Q: What does DFT (r2SCAN) give for the (100) facet of orthorhombic Ca2Ga2S5 in Pbca?
A: The ionization potential is 5.40 eV.

Q: What does G0W0 with spin-orbit coupling give for monoclinic KScGe2O6 in C2/c?
A: The calculated band gap is 6.60 eV.

Task: estimate the TASK result for rhombohedral holmium oxyfluoride (remark: 4f levels left out).
Answer: calculated excess of the least direct gap over the band gap in TASK 0.00 eV

Q: What does r2SCAN with independent particles and HSE06's gap, at 589 nm give for Be5Te3Se2 in C2?
A: The birefringence at 589 nm, if that lies below the direct gap is 0.002 and the refractive index at 589 nm, if that lies below the direct gap is 2.65.

Q: What does strained cells' levels (r2SCAN, without spin-orbit coupling) give for orthorhombic NaP (sodium monophosphide) in P2_12_12_1?
A: The holes' deformation potential is 0.9 eV.

Task: estimate the r2SCAN+rVV10 with independent particles and HSE06's gap, at long wavelengths result for rhombohedral SrSn3Te4 in R-3m.
Answer: long-wave birefringence by independent particles 0.334 and long-wave refractive index by independent particles 4.46

Task: estimate the an optimally tuned hybrid with spin-orbit coupling result for monoclinic Ba3In2P4 in C2/c.
Answer: calculated band gap 1.88 eV

Task: estimate the DFT (r2SCAN) result for the (102) facet of chalcopyrite BeSnAs2.
Answer: surface energy 0.87 J/m²

Q: What does DFT (r2SCAN) give for the (103) facet of tetragonal Zn2SiTe4 in I-4 (remark: may be polar)?
A: The surface energy is 0.40 J/m².

Measurements on RuGe (P213) find a band gap of 0.15 eV (B20 cubic, ceramic, electrical resistivity).
Task: estimate the evGW0 from r2SCAN result for B20 RuGe in P2_13.
Answer: least direct gap by evGW0 0.44 eV

Q: What does DFT (r2SCAN) give for tetragonal Ga4GeSb2Te in I-42m?
A: The electronic permittivity by r2SCAN is 14.49.

Task: estimate the hybrid DFT (HSE06) result for trigonal LiSbTeO6 in P-31c.
Answer: calculated band gap 4.35 eV